In the lab, CsBr (cubic, Pm-3m) shows a shear modulus of 8.8 GPa (293 K, polycrystal average from single-crystal data) and a Young's modulus of 23 GPa (polycrystal, 293 K). When B1 caesium bromide is calculated with DFT (PBE), the Hill shear modulus is 5.14 GPa, the aggregate Young's modulus Y (VRH) is 13.24 GPa, the elastic stiffness coefficient c11 is 23.44 GPa, the elastic stiffness coefficient c12 is 3.89 GPa and the elastic stiffness coefficient c44 is 3.24 GPa.

When hexagonal close-packed calcium metal (relaxed from Cmcm) is calculated with DFT (PBEsol), the density of states N(E) averaged over approximately EF ± 0.2 eV is 1.243 states/eV per atom, the ⟨vF⟩ is 3.286 10⁵ m/s, the orientationally averaged unscreened plasma frequency is 3.179 eV, the in-plane Drude plasma frequency is 2.846 eV, the Drude plasma frequency for light polarized along c is 3.757 eV and the ⟨ρλ⟩ (orientational average) is 22.04 10⁻¹⁶ Ω m².

Experiment gives FeN (F-43m) a volume of 9.99 Å³/atom (diffraction). When zinc-blende iron mononitride (F4̄3m) is calculated with DFT (PBEsol), the volume is 9 Å3/atom.

When orthorhombic LaPd (Cmcm) is calculated with vdW-DF2, the volume is 28 Å3/atom.

We ran DFT (PBEsol) on rhombohedral N₂NaNb (R3̄m) and found that its volume is 12 Å3/atom.

Measurements on Rb (Im-3m) at ambient pressure find a plasma energy of 3.65 eV (from optical plasma edge, core polarisation neglected). When cubic Rb (elemental rubidium) (Im3̄m) (at 6 GPa) is calculated with DFT (r2SCAN), the density of states N(E) averaged over approximately EF ± 0.2 eV is 0.920 states/eV per atom, the ⟨vF⟩ is 5.705 10⁵ m/s, the orientationally averaged unscreened plasma frequency is 4.196 eV and the ⟨ρλ⟩ (orientational average) is 16.91 10⁻¹⁶ Ω m².

When tetragonal CuPt (I4₁/amd) is calculated with DFT (PBEsol), the density of states N(E) averaged over approximately EF ± 0.2 eV is 0.802 states/eV per atom, the ⟨vF⟩ is 2.859 10⁵ m/s, the orientationally averaged unscreened plasma frequency is 4.434 eV, the in-plane Drude plasma frequency is 4.344 eV, the ⟨ρλ⟩ (orientational average) is 12.24 10⁻¹⁶ Ω m² and the (ρλ)_ab is 13.36 10⁻¹⁶ Ω m².

Measurements on Al (Fm-3m) find a volume of 16.41 Å³/atom (diffraction). When face-centered cubic aluminium is calculated with DFT (r2SCAN), the volume is 16 Å3/atom.

We ran DFT (PBE) on B1 sodium iodide (at 1.5 GPa) and found that its hole conductivity effective mass (directional harmonic mean) is 0.742 m_0.

We ran PET-OMAD-S (machine-learned potential) on half-Heusler AsCdLi and found that its Poisson's ratio (Voigt–Reuss–Hill average) is 0.255, its longitudinal sound speed in the polycrystalline material is 4.012 km s⁻¹, its aggregate shear-wave velocity VS is 2.300 km s⁻¹ and its Debye temperature from elastic constants is 279.3 K.

Experimentally, CaGaSiH (P3m1) has a volume of 17.26 Å³/atom (diffraction). We ran DFT (PBEsol) on CaGaSiH (P3m1) and found that its volume is 16 Å3/atom.

We ran AM05 on rhombohedral ordered In₀.₅Al₀.₅P (R3̄m) and found that its volume is 18 Å3/atom.

When tetragonal B₂Co₂La (I4/mmm) (+1% [001] uniaxial strain) is calculated with DFT (PBEsol), the c-axis resistivity–mean free path product is 11.02 10⁻¹⁶ Ω m², the E_strain is 0.633 meV/atom and the σ (uniaxial, tension positive) is 1.601 GPa.

In the lab, AlBMo (Cmcm) shows a volume of 11.61 Å³/atom (diffraction). When AlBMo MAB phase is calculated with DFT (LDA), the volume is 11 Å3/atom.

We ran EAM (force field) on tetragonal TaW₂ (I4/mmm) (same cell size and shape as TaNi₂) (remark: doubtful: it relaxed to a cell whose proportions differ from the given one's by over 8%; without LO-TO splitting) and found that its highest phonon wavenumber at q = 0 (without LO–TO splitting) is 254 cm^-1.

As measured, ZnS (zinc blende, F-43m) at ambient pressure has a band gap of 3.68 eV (direct, bulk). When zinc-blende ZnS (F-43m) (at 2.5 GPa) is calculated with DFT (r2SCAN), the theoretical bandgap is 2.9 eV.

In experiments on ZnTe (zincblende, F-43m) at ambient pressure, the hole mass is 0.65 m_e (300 K). When wurtzite zinc telluride (P6₃mc) (at 1.5 GPa) is calculated with DFT (LDA), the hole conductivity effective mass (directional harmonic mean) is 0.218 m_0.

When cubic CoRuSi (F4̄3m) is calculated with DFT (LDA), the volume is 13 Å3/atom.

As measured, InTaO4 (P2/c) has a bulk modulus of 179 GPa (wolframite). We ran DFT (PBEsol) on wolframite InTaO4 (P2/c) and found that its incompressibility is 181 GPa.

When CGeTi₂ MAX phase (P6₃/mmc) is calculated with DFT (PBEsol) (remark: doubtful), the density of states N(E) averaged over approximately EF ± 0.2 eV is 0.391 states/eV per atom.

When hexagonal ordered MoSb₀.₅P₀.₅ (P6̄m2) is calculated with DFT (PBEsol), the ⟨ρλ⟩ (orientational average) is 10.53 10⁻¹⁶ Ω m², the (ρλ)_ab is 12.86 10⁻¹⁶ Ω m², the c-axis resistivity–mean free path product is 7.726 10⁻¹⁶ Ω m², the Poisson's ratio (Voigt–Reuss–Hill average) is 0.270, the longitudinal sound speed in the polycrystalline material is 6.177 km s⁻¹ and the aggregate shear-wave velocity VS is 3.466 km s⁻¹.

As measured, MgCNi3 (Pm-3m) at ambient pressure has a = 3.811 Å (295 K, time-of-flight neutron powder diffraction). We ran DFT (PBEsol) on MgCNi3 (Pm-3m) (at 12 GPa) and found that its length of lattice vector a is 3.703 Å, its volumetric mass density is 6.944 g cm⁻³, its nearest-neighbor distance averaged over all atoms is 2.005 Å, its minimum first-shell distance around Mg is 2.619 Å, its longest center-to-vertex distance in the Mg coordination polyhedron is 2.619 Å and its dilatation ΔV/V is -5.361 %.

When BaCu2As2 (I4/mmm) is calculated with CHGNet 0.3.0 (machine-learned potential), the volume is 21 Å3/atom.

We ran DFT (PBEsol) on tetragonal AsB₂Sb (P4̄m2) and found that its incompressibility is 120 GPa.

Experiment gives Cd0.5Zn0.5Se (alloy, F-43m) a band gap of 2.1 eV (experimental value quoted from Adachi's 2009 compilation). When rhombohedral ordered Cd₀.₅Zn₀.₅Se (R3m) is calculated with DFT (PBEsol), the theoretical minimum direct energy gap is 0.617 eV.

When breithauptite (nickel monoantimonide) is calculated with DFT (PBEsol) (remark: without LO-TO splitting), the highest phonon wavenumber at q = 0 (without LO–TO splitting) is 266 cm^-1.

When VWN2 (Imm2) is calculated with DFT (PBEsol), the length of lattice vector a is 2.799 Å, the b-axis length is 5.465 Å, the cell length c is 4.828 Å, the volumetric mass density is 11.82 g cm⁻³ and the nearest-neighbor distance averaged over all atoms is 2.106 Å.

Measurements on Mg0.5Zn0.5O (alloy, P63mc) find a band gap of 4.5 eV (film). When rhombohedral ordered Mg₀.₅Zn₀.₅O (R3̄m) (+1.5% biaxial strain in (112̄0), no Poisson relaxation) is calculated with DFT (PBEsol), the theoretical minimum direct energy gap is 2.623 eV.

When hexagonal N₄SbTaZr₂ (P6̄m2) is calculated with DFT (r2SCAN), the density of states N(E) averaged over approximately EF ± 0.2 eV is 0.266 states/eV per atom.

When trigonal NiPdSn₂ (P3̄m1) is calculated with DFT (LDA), the theoretical bandgap is 0.0 eV.

We ran DFT (PBEsol) on trigonal AlInPSb (P3m1) and found that its Hill shear modulus is 28.72 GPa, its aggregate Young's modulus Y (VRH) is 74.08 GPa, its elastic stiffness coefficient c11 is 100.7 GPa, its elastic stiffness coefficient c12 is 41.90 GPa, its elastic stiffness coefficient c13 is 30.63 GPa and its elastic stiffness coefficient c33 is 121.6 GPa.

We ran DFT (PBE) on cubic KTaO₃ (potassium tantalum oxide) (Pm3̄m) (-3.6% biaxial strain in (001), no Poisson relaxation) (remark: doubtful) and found that its hole conductivity effective mass (directional harmonic mean) is 1.380 m_0.